Task: estimate the DFT-r2SCAN result for TmMgCu<sub>4</sub> (space group F-43m).
Answer: formation enthalpy -0.25 eV/atom

Task: estimate the DFT-r2SCAN result for orthorhombic copper(II) sulfide.
Answer: mean atomic volume 16.8 Å³ per atom
Experimentally, CuS (Cmcm) has a volume of 16.71 Å³/atom (8 K, diffraction).

Q: What does DFT-r2SCAN give for Ba<sub>2</sub>SrPb<sub>2</sub>O<sub>7</sub> (space group Cm)?
A: The magnetic moment per atom is 0.00 Bohr magnetons per atom.

Task: estimate the DFT-HSE06 result for Sr<sub>2</sub>Lu<sub>6</sub>O<sub>11</sub> (space group P1).
Answer: formation enthalpy -3.44 eV/atom

Task: estimate the PBE linear response, Monte Carlo result for NiCo2FeSe4 (space group I-4) (transition: Curie).
Answer: Curie temperature from linear-response exchange parameters 387 K

Q: What does DFT-r2SCAN give for BiCrO4 (space group I41/amd)?
A: The mean atomic volume is 14.1 Å³ per atom.

Q: What does DFT-r2SCAN give for Gd<sub>2</sub>IrTl<sub>2</sub> (space group Pn-3m)?
A: The maximum local moment m<sub>max</sub> is 7.11 μ_B, the spontaneous magnetization is 0.00 T, the absolute value of the spin polarization at E<sub>F</sub> is 0.0 % and the E(lowest non-FM order) − E(FM) is -7 meV per magnetic atom.

Task: estimate the HSEsol result for cubic sodium tetraselenophosphate.
Answer: computed band-gap energy 2.04 eV

Q: What does rVV10 give for Cs4SnF6 (space group Imm2)?
A: The magnetic moment per atom is 0.00 Bohr magnetons per atom.

Task: estimate the DFT-r2SCAN result for VCr<sub>2</sub>P<sub>3</sub> (space group P6<sub>3</sub>/mmc).
Answer: mean atomic volume 14.2 Å³ per atom

Q: What does DFT-PBE give for Ca<sub>3</sub>Cu<sub>2</sub>O<sub>4</sub>Br<sub>2</sub> (space group I4/mmm)?
A: The magnetic moment per atom is 0.00 Bohr magnetons per atom.

Task: estimate the DFT-PBE result for CaTiN<sub>2</sub> (space group Pmmn).
Answer: magnetic moment per atom 0.00 Bohr magnetons per atom

Task: estimate the the RPA on the volume (on PBEsol's orbitals) result for KInAt4 (space group I222).
Answer: equilibrium volume V<sub>0</sub> within the random phase approximation (RPA) 48.05 Å³ per atom

Task: estimate the r2SCAN+U result for RaBaFe<sub>4</sub>O<sub>8</sub> (space group P-31m).
Answer: magnetic moment per atom 0.00 Bohr magnetons per atom

Q: What does DFT-HSE06 give for Pb2O3 (space group R3c)?
A: The computed E<sub>g</sub>^dir is 1.74 eV.

Task: estimate the r2SCAN+rVV10 result for Li2HfI6 (space group R3).
Answer: computed E<sub>g</sub>^dir 2.41 eV